DFT-r2SCAN run on Ga1 La1 Pd2 [#62], (101) slab (remark: on (101), S next to Ga and La, H to La and Pd) finished: r2SCAN energy of H₂S fragments coadsorbed on neighboring sites = -1.81 eV
DFT-r2SCAN run on B4 Ba4 Ca1 Mn1 O28 Si8 [#42], (001) slab (remark: may be polar) finished: γ_surf = 1.21 J/m^2
DFT-r2SCAN run on Ge1 Sc6 Te5 [#189] finished: formation energy = -1.31 eV per atom
r2SCANh run on As12 Ge8 Mg8 N1 P3 [#5] finished: calculated VBM–CBM gap = 1.62 eV
the study of a defect (r2SCAN+rVV10, against HSE06's band edges) run on ordered Mg₀.₂₅Hg₀.₅Cd₀.₂₅S [#121], O in an interstitial position (Oᵢ) finished: E_form (mid-gap Fermi level, growth conditions favoring the defect) = 2.07 eV, interstitial formation energy at mid-gap (elemental reference) = -0.60 eV
DFT-r2SCAN run on wurtzite ZnO [#186] finished: modulus of rigidity = 42 GPa, elastic modulus (E) = 115 GPa; vs expt.: shear modulus = 45 GPa (wurtzite), Young's modulus = 126 GPa (wurtzite, Voigt average from measured single-crystal stiffnesses)
r2SCAN+rVV10 run on Hg1 Mg2 Se3 [#36] finished: mean atomic volume = 26.9 Å^3/atom
r2SCAN+rVV10 run on Zn2SiTe4 [I-4] finished: donor level depth E_C − E_D (hydrogenic model) = 51.3 meV, a_B* of a hydrogen-like donor = 12.5 Å, static permittivity ε_s in the screened Coulomb potential of a point charge = 11.2
r2SCAN+rVV10 run on Bi2 Ca1 O4 [#12] finished: formation energy = -1.90 eV per atom
DFT-r2SCAN run on Al4C2SeS [Pc] finished: mean atomic volume = 15.9 Å^3/atom
DFT-r2SCAN run on B4 Ir5 Lu2 [#69], (130) slab finished: γ_surf = 2.13 J/m^2
r2SCAN+D4 run on hexagonal Ge2Sb2Te5 [P-3m1] finished: mean atomic volume = 30.7 Å^3/atom
DFT-r2SCAN run on Hf2 S1 [#194] finished: net spin moment = 0.00 μB/atom
DFT-r2SCAN run on Pd1 Zn1 Zr6 [#200] finished: modulus of rigidity = 29 GPa, elastic modulus (E) = 81 GPa
DFT-r2SCAN run on Hf1 N5 Zr5 [#12], H in an interstitial position (Hᵢ) finished: difference in total cell magnetic moment (with minus without one interstitial H atom) = 0.00 Bohr magnetons
r2SCAN+rVV10 run on B4 C1 [#8], (021) slab (remark: may be polar) finished: γ_surf = 3.65 J/m^2
DFT-r2SCAN run on Au1 Hf1 Rh2 [#123] (remark: the magnetic order is undecided) finished: maximum local moment m_max = 0.23 Bohr magnetons, μ_0M_s = 0.08 T, abs(P(E_F)) = 34 %, energy change from FM to the most stable non-FM ordering = 3 meV per magnetic atom
DFT-r2SCAN run on Ca3 Co2 O6 [#167] finished: compression modulus = 146 GPa; vs expt.: bulk modulus = 154 GPa (powder, 295 K, synchrotron XRD in a diamond anvil cell to 32 GPa)
RPBE run on B1 Fe1 W1 [#62], (210) slab finished: DFT (RPBE) adsorption energy for H* = -0.684 eV
DFT-r2SCAN run on As1 O3 Sc1 [#11] finished: calculated lowest direct bandgap = 4.51 eV
DFT-r2SCAN run on Al2 O9 Sc4 [#14] finished: density = 3.63 g/cc, E_compound − E_competing phases = 86 meV per atom, cohesive energy = 6.85 eV per atom
DFT-r2SCAN run on Lu7 O32 Ru1 Y8 [#8] (remark: the magnetic order is undecided) finished: net spin moment = 0.10 μB/atom
DFT-r2SCAN run on Co1 Ni2 Sc4 [#139] finished: compression modulus = 85 GPa
BEEF-vdW, on RPBE's structures run on Hf5 N1 Si3 [#193], (112̄2) slab finished: BEEF-vdW hydrogen adsorption energy E_ads = -1.01 eV